Simulation summary

- K2PdCl4 (space group P4/mmm, #123): GGA-PBEsol (remark: without LO-TO splitting) highest phonon wavenumber at q = 0 (without LO–TO splitting) 336 cm⁻¹ [measured: highest zone-centre phonon 332 cm⁻¹ (powder, far-infrared spectrum)]
- B2PN (space group P-4m2, #115): GGA-PBE (remark: without LO-TO splitting) highest phonon wavenumber at q = 0 (without LO–TO splitting) 895 cm⁻¹
- WC-type MoP, ε_biax = -1.2% in the (0001) plane: GGA-PBE (remark: without LO-TO splitting) highest phonon wavenumber at q = 0 (without LO–TO splitting) 405 cm⁻¹ [measured: unstrained MoP (P-6m2): highest zone-centre phonon 409 cm⁻¹ (single crystal, Raman at room temperature)]
- ScGa2AlO6 (space group R3, #146): SevenNet-0 (machine-learned potential) (remark: without LO-TO splitting) highest phonon wavenumber at q = 0 (without LO–TO splitting) 653 cm⁻¹
- CaIn2 (space group Fd-3m): PET-OMat-S (machine-learned potential) (remark: without LO-TO splitting) highest phonon wavenumber at q = 0 (without LO–TO splitting) 171 cm⁻¹
- Al2PBi (space group R-3m): GGA-PBEsol (remark: without LO-TO splitting) highest phonon wavenumber at q = 0 (without LO–TO splitting) 292 cm⁻¹
- Al2S3 (space group R-3c, #167), ε_biax = -3% in the (0001) plane: GGA-PBE (remark: without LO-TO splitting) highest phonon wavenumber at q = 0 (without LO–TO splitting) 424 cm⁻¹
- smithsonite (ZnCO3) (space group R-3c, #167), at 20 gigapascals: GGA-PBEsol (remark: without LO-TO splitting) highest phonon wavenumber at q = 0 (without LO–TO splitting) 1489 cm⁻¹ [measured: ZnCO3 (R-3c) at ambient pressure: highest zone-centre phonon 1408 cm⁻¹ (powder, Raman)]
- Mg2TiGeS6 (space group R3, #146): MACE-MPA-0 (machine-learned potential) (remark: without LO-TO splitting) highest phonon wavenumber at q = 0 (without LO–TO splitting) 348 cm⁻¹
- HfSiC2 (space group R3m), +1.5% uniaxial strain along [1-100]: GGA-PBE (remark: without LO-TO splitting) highest phonon wavenumber at q = 0 (without LO–TO splitting) 761 cm⁻¹
- GaBN2 (space group P-4m2, #115): r²SCAN (remark: without LO-TO splitting) highest phonon wavenumber at q = 0 (without LO–TO splitting) 944 cm⁻¹
- CdCo3O4 (space group Pm, #6): CHGNet 0.3.0 (machine-learned potential) (remark: not the ground state; without LO-TO splitting) highest phonon wavenumber at q = 0 (without LO–TO splitting) 410 cm⁻¹
- AlBN2 (space group R3m, #160), ε_biax = -1% in the (0001) plane: PET-MAD-S 1.6 (machine-learned potential) (remark: without LO-TO splitting) highest phonon wavenumber at q = 0 (without LO–TO splitting) 1051 cm⁻¹
- Fe2NiCu (space group Cm, #8): PET-OMat-S (machine-learned potential) (remark: without LO-TO splitting) highest phonon wavenumber at q = 0 (without LO–TO splitting) 287 cm⁻¹
- Hf2Zr4CP5 (space group P3m1, #156): SevenNet-0 (machine-learned potential) (remark: without LO-TO splitting) highest phonon wavenumber at q = 0 (without LO–TO splitting) 427 cm⁻¹
- L10 PtZn (space group P4/mmm), -2% biaxial strain in the (001) plane: GGA-PBE (remark: without LO-TO splitting) highest phonon wavenumber at q = 0 (without LO–TO splitting) 197 cm⁻¹
- TiO2 (space group Fd-3m, #227), ε_biax = +1.5% in the (001) plane: GGA-PBE (remark: without LO-TO splitting) highest phonon wavenumber at q = 0 (without LO–TO splitting) 960 cm⁻¹ [measured: unstrained TiO2 (rutile, P42/mnm): highest zone-centre phonon 826 cm⁻¹ (single crystal, B2g mode)]
- 1T-HfSe2 (space group P-3m1), +1% biaxial strain in the (0001) plane: PBE+rVV10L (remark: without LO-TO splitting) highest phonon wavenumber at q = 0 (without LO–TO splitting) 210 cm⁻¹
- NbMo (space group Cmmm, #65), +2.25% shear deformation between [010] and [100]: PET-OMAD-S (machine-learned potential) (remark: without LO-TO splitting) highest phonon wavenumber at q = 0 (without LO–TO splitting) 236 cm⁻¹
- AgCoO2 (space group R-3m), +1.5% shear strain between [0001] and [11-20]: PET-OMat-S+D3(BJ) (machine-learned potential) (remark: without LO-TO splitting) highest phonon wavenumber at q = 0 (without LO–TO splitting) 674 cm⁻¹
- HfMoN2 (space group P-6m2, #187), at 3 gigapascals: GGA-PBEsol (remark: without LO-TO splitting) highest phonon wavenumber at q = 0 (without LO–TO splitting) 563 cm⁻¹
- Hf2TiNbO8 (space group P2/m, #10): SevenNet-l3i5 (machine-learned potential) (remark: without LO-TO splitting) highest phonon wavenumber at q = 0 (without LO–TO splitting) 738 cm⁻¹
- Al2CTe (space group R3m, #160), +1.5% shear deformation between [1-100] and [0001]: GGA-PBEsol (remark: without LO-TO splitting) highest phonon wavenumber at q = 0 (without LO–TO splitting) 686 cm⁻¹
- SnGeSSe (space group R3m, #160): PET-OMAD-S (machine-learned potential) (remark: without LO-TO splitting) highest phonon wavenumber at q = 0 (without LO–TO splitting) 218 cm⁻¹